Computed values

intermetallic Zr6CoAl2 (#189) (uniaxial strain ∥ [11-20]: +3%) was studied in DFT-PBEsol, where its unit-cell edge length a equals 7.858 Å, its lattice constant c equals 3.261 Å, its ρ_calc equals 6.171 g cm⁻³, its mean nearest-neighbour distance equals 2.756 Å, its shortest Zr–neighbor distance in the first coordination shell equals 2.560 Å and its longest Zr–X distance (X = first-shell neighbor) equals 3.274 Å. As measured, unstrained Zr6CoAl2 (β1-K2UF6 type, P-62m) has a = 7.93, c = 3.31 Å (X-ray powder diffraction) and a density of 6.08 g/cm³ (X-ray density, X-ray powder diffraction).

Within DFT (LDA), LaAuSb2 (lanthanum gold antimonide) (#129) is found to have a mean density of states in a window of roughly ±0.2 eV centred on E_F of 0.307 states/eV per atom.

Within DFT (LDA), WMo2ReSe8 (P-6m2) (+2% biaxial strain in the (0001) plane) is found to have a net spin moment of 0.0 μB per atom.

HfTa2V4N7 (hafnium tantalum vanadium nitride) (#12) was studied in SevenNet-0 (machine-learned potential), where its bulk modulus B_0 equals 273 GPa.

intermetallic Pd2CuSn (#187) was studied in DFT-PBEsol, where its unit-cell edge length a equals 3.844 Å, its lattice constant c equals 5.509 Å, its ρ_calc equals 9.308 g cm⁻³ and its mean nearest-neighbour distance equals 2.599 Å. Experimentally, Pd2CuSn (cabriite, Pmmm) has a density of 11.1 g/cm³.

Within DFT-PBE, GaAlP2 (gallium aluminum phosphide) (#160) (-3% (0001) biaxial strain) is found to have a lowest ω_opt(Γ) (< 0 if imaginary) of 80.47 cm-1.

Within DFT (LDA), HgZnSe2 (P3m1) (P3m1 order with 38% unlike pairs) (remark: doubtful: it includes the strain energy of another functional's geometry) is found to have an energy difference ΔE with respect to the P3m1 arrangement having 25% dissimilar-atom pairs of 0.136 meV atom⁻¹.

Within GW (G0W0 from PBE), AlBP2 (P-4m2) is found to have a calculated minimum direct band gap of 1.652 eV.

Within DFT-PBEsol, LuYO3 (P3m1) (+1% uniaxial strain along [11-20]) is found to have an atomic volume of 13 Å³/atom.

Within DFT-PBE, Mg4SSeTe2 (#156) is found to have an atomic volume of 29 Å³/atom.

KNi2Se2 (potassium nickel selenide) (#139) was studied in DFT (LDA), where its mean density of states in a window of roughly ±0.2 eV centred on E_F equals 1.056 states/eV per atom.

Within DFT-PBE, MgSnAs2 (magnesium tin arsenide) (#160) (uniaxial strain ∥ [11-20]: -1.5%) (remark: doubtful) is found to have a mean density of states in a window of roughly ±0.2 eV centred on E_F of 0.074 states/eV per atom.

Sr2PbO4 (Pbam) (+1.5% uniaxial strain along [100]) was studied in PET-OMat-S (machine-learned potential), where its strain energy E_s equals 1.534 meV atom⁻¹ and its σ (uniaxial, tension positive) equals 1.979 GPa.

Within AM05, InAl2N3 (indium aluminum nitride) (#186) is found to have an effective mass of electrons of 0.22 m₀.

CuO (copper oxide) (#64) was studied in rev-vdW-DF2, where its atomic volume equals 10 Å³/atom. As measured, CuO (C2/c) has a volume of 10.13 Å³/atom (diffraction).

InBN2 (P-6m2) was studied in rev-vdW-DF2, where its atomic volume equals 17 Å³/atom.